First-principles data

## Eu2GaAl (No. 160)
HSE06+D3(BJ) results
total magnetic moment per atom: 3.9 μB/atom

## Rh (No. 194), +1% equibiaxial strain in (0001)
HSE06 results
calculated VBM–CBM gap: 0.0 eV
measured: unstrained Rh (Fm-3m): band gap 0 eV (a metal, no gap)

## Sc2TiAlC (No. 123)
PBEsol results
room-temperature resistivity: 31 μΩ·cm

## Hg4Zn4Se3S5 (No. 1)
Stillinger-Weber (force field) results
S-wave velocity of the polycrystalline material: 2.035 km s⁻¹
Debye characteristic temperature from elastic data: 237.2 K

## In3P2As (No. 31)
GFN1-xTB (tight binding) results
lowest optical phonon frequency at Γ (imaginary shown as negative): 22.89 cm⁻¹

## Pd2Ni4ZnCd5 (I4/mmm)
r2SCAN+rVV10 results
enthalpy of formation: -0.1 eV per atom

## Cd3MgS2Se2 (No. 160)
r²SCAN results
lowest optical phonon frequency at Γ (imaginary shown as negative): 30.72 cm⁻¹

## LiHSe (No. 40)
PBEsol results
remark: without LO-TO splitting
top zone-centre optical mode: 2249 cm⁻¹

## ScZrRh2 (No. 123)
PBEsol results
lowest optical phonon frequency at Γ (imaginary shown as negative): 108.6 cm⁻¹
ρph(300 K) in the ab plane: 20.81 μΩ·cm
phonon-induced electrical resistivity in the c direction at 300 K: 17.90 μΩ·cm
EPC constant λ: 0.557
mean free path of electrons at 300 K: 5.315 nm

## RbTlO2 (R3m)
PBEsol results
remark: doubtful
⟨ε∞⟩: 5.094
mean κ_lat (T = 300 K): 4.247 W m⁻¹ K⁻¹
κL perpendicular to c at 300 K: 5.008 W m⁻¹ K⁻¹
κL,c(300 K): 2.725 W m⁻¹ K⁻¹
isotropic average of the lattice thermal conductivity tensor at 300 K in the absence of isotopic disorder: 4.264 W m⁻¹ K⁻¹
zero-frequency electronic refractive index (directional average): 2.257

## Ca2NF (R-3m)
r²SCAN results
lowest optical phonon frequency at Γ (imaginary shown as negative): 143.8 cm⁻¹
mean κ_lat (T = 300 K): 5.641 W m⁻¹ K⁻¹
κL perpendicular to c at 300 K: 6.839 W m⁻¹ K⁻¹
κL,c(300 K): 3.246 W m⁻¹ K⁻¹
isotropic average of the lattice thermal conductivity tensor at 300 K in the absence of isotopic disorder: 5.701 W m⁻¹ K⁻¹

## V4ZnC2P (No. 187)
r²SCAN results
room-temperature resistivity: 33 μΩ·cm

## FePdPt2 (No. 123)
HSE06 results
calculated VBM–CBM gap: 0.0 eV

## AgLaSn (No. 139)
r²SCAN results
remark: doubtful: the average over energy may be far from the value at the Fermi level itself, and can even change the other way
N(E) within ~0.2 eV of EF: 0.990 states/eV per atom

## NiSe (No. 225)
LDA results
enthalpy of formation: -0.1 eV per atom
measured: NiSe (phase not stated): formation enthalpy -14.1 kcal/mol (298 K)

## In4Ga2P3As3 (No. 156)
PBEsol results
elastic stiffness c44: 28.45 GPa
Poisson's ratio from the Hill-averaged bulk and shear moduli: 0.285
empirically predicted hardness HV: 4.825 GPa
isotropic aggregate VP: 4.573 km s⁻¹
S-wave velocity of the polycrystalline material: 2.507 km s⁻¹
Debye characteristic temperature from elastic data: 284.8 K